Simulation summary

formula & symmetry & case & method & result & measured \\
\hline
Rb2Cu2TiS4 & P42/mcm & -0.5% biaxial strain in the (001) plane & r²SCAN & unit-cell parameter a 5.565 Å; cell length c 13.34 Å; ρ 3.812 g cm⁻³; mean distance to the closest neighbouring atom 2.555 Å; smallest first-neighbour distance of titanium 2.274 Å; longest Ti–X distance (X = first-shell neighbor) 2.274 Å & unstrained Rb2Cu2TiS4 (P42/mcm): a = 5.605, c = 13.154 Å (153 K, diffraction) \\
C8H7BrO2Ru & P-1, #2 & under 2 GPa pressure & rVV10 & lowest optical-branch frequency at the BZ center (negative for an imaginary mode) 49.04 cm⁻¹ & - \\
Mo2V2STe7 & P3m1 & +0.5% uniaxial strain along [0001] & rev-vdW-DF2 & electronic DOS in a window of about ±0.4 eV centered on the Fermi energy 0.489 states/eV per atom; spin polarization P close to the Fermi level -9.84 %; highest spin magnetic moment among all atomic sites 0.812 μ_B; E(ε) − E(0) 0.049 meV per atom; stress along the uniaxial loading direction (positive for tension) 0.186 GPa & - \\
ScTiPd6 & P4/mmm, #123 & +1% isotropic strain within the (001) plane & PBEsol & E(ε) − E(0) 1.700 meV per atom; average in-plane stress (tensile positive) 1.971 GPa & - \\
NbRu2Pt & P4/mmm, #123 & - & PET-OMat-S (machine-learned potential) & formation enthalpy -0.37 eV atom⁻¹ & - \\
Mg2CdZn2Se5 & I-4m2, #119 & - & WC & formation enthalpy -0.84 eV atom⁻¹ & - \\
Ti2Sn3S4Se6 & P3m1, #156 & in the unit cell of Hf2Sn3S4Se6 & r2SCAN+D3(BJ) & mean distance to the closest neighbouring atom 2.607 Å; ⟨d⟩ from the Ti site to its 6 NNs 2.548 Å & - \\
Hf5SnN8 & F-43m & - & r²SCAN & compression modulus 221 GPa & - \\